Computed values

TiCsSeS₂ (space group #2), (110)-oriented surface, 3.4 Å film | HSE06 (remark: doubtful: the k-mesh, or the interpolation on it, may be too coarse) | calculated band gap Eg: 0.50 eV
Ni₂RhPdAsP (space group #99) | PBEsol | calculated band gap Eg: 0.00 eV
full-Heusler AlAu₂Sc, (110)-oriented surface, 9.2 Å film | r²SCAN | calculated band gap Eg: 0.00 eV [experimental value: bulk AlAu2Sc (Fm-3m): band gap = 0 eV (a metal, no gap)]
ZrS3 (space group P21/m) | HSE06@PBE | calculated band gap Eg: 2.14 eV [experimental value: band gap = 2.0 eV (roughly, at an unstated temperature)]
Sn₃Ni₂RhSc₃, film with its surfaces parallel to the (101̄0) planes, about 13 Å thick (on the ordered crystal's own axes), with Y for the outermost Sc | HSE06 | calculated band gap Eg: 0.00 eV
Cu₄Ni₄Pt (space group #139) | HSE03 | calculated band gap Eg: 0.00 eV
AgPd₂Ca₂ (space group #71), (100)-oriented surface, 8.9 Å film | HSE12s+SOC | calculated band gap Eg: 0.00 eV
V₇Si (space group #139), (100)-oriented surface, 6.3 Å film | r²SCAN | calculated band gap Eg: 0.00 eV
VAg₃S₃Se (space group #160) | HSE06 | calculated band gap Eg: 1.72 eV
ZnAlSbTe (space group Cm) | DD-RSH-CAM | calculated band gap Eg: 2.09 eV
MoWVGe₆ (space group #42), (100)-oriented surface, 4.6 Å film | r²SCAN | calculated band gap Eg: 0.00 eV
TlI₃ (space group #62), (001)-oriented surface, 9.6 Å film | WC | calculated band gap Eg: 1.73 eV
AlCdCuS₃ (space group #8), (010)-oriented surface, 5.7 Å film | HISS | calculated band gap Eg: 2.67 eV
Zn₄Cd₂STe₄Se (space group #8) | revPBE0 | calculated band gap Eg: 2.14 eV
Co3Ag (space group P-6m2), (11-20) surface, 6.4 Å film | HSE06 | calculated band gap Eg: 0.00 eV
Fe, film with its surfaces parallel to the (0001) planes, about 8 Å thick | r²SCAN | calculated band gap Eg: 0.00 eV
Sc4Mn4SiGe3 (space group Pm) | r²SCAN (remark: not the ground state) | calculated band gap Eg: 0.00 eV
Al₂CuAgS₄ (space group #121), (100)-oriented surface, 13.3 Å film | HSE06 | calculated band gap Eg: 1.76 eV
ZrTiSnS6 (space group P1) | r2SCAN+D3(BJ) | calculated band gap Eg: 0.76 eV
CdTlAsBr₆ (space group #149), (112̄0)-oriented surface, 10.4 Å film | LDA | calculated band gap Eg: 2.96 eV
SrBa₅S₄O₂ (space group #12) | SCAN+rVV10 | calculated band gap Eg: 2.42 eV
L12 MnPd3 (space group Pm-3m), (111) surface, 6.7 Å film | HISS | calculated band gap Eg: 0.00 eV
GaAl₅Mn₂ (space group #65) | HISS | calculated band gap Eg: 0.00 eV
Hg₄CdTe₅ (space group #44), (100)-oriented surface, 4.6 Å film | HSE06 | calculated band gap Eg: 2.07 eV [experimental value: bulk Hg0.8Cd0.2Te (alloy, F-43m): band gap = 0.16 eV (298 K, optical absorption)]